At the r2SCAN level, gold (space group Fm-3m, cubic) (-1.5% equibiaxial strain in (110)) shows a ρ(300 K) of 3 μΩ cm. Experiment gives unstrained Au (fcc, Fm-3m) a resistivity of 2.35 μΩ cm (293 K).
At the PBE level, Ga1 N3 Sc1 Y1 (space group P3m1, trigonal) shows a C13 of 92.03 GPa, a C33 of 365.1 GPa, a C44 of 82.74 GPa, a Poisson's ratio from the Hill-averaged bulk and shear moduli of 0.294, a longitudinal sound speed in the polycrystalline material of 7.292 km/s and a polycrystalline transverse sound velocity of 3.937 km/s.
According to LDA, YPb3S4 (space group Pm-3m) has a volume per atom of 24 Å3/atom.
According to PET-OMat-S (machine-learned potential), sphalerite zinc monoselenide (1.5 GPa) has a direction-averaged lattice contribution to the thermal conductivity at 300 K of 18.11 W/(m K) and a Tr(κL)/3 at 300 K with zero isotopic mass variance of 19.06 W/(m K). When ZnSe (F-43m) at ambient pressure is measured, the thermal conductivity is 19 W/(m K) (300 K).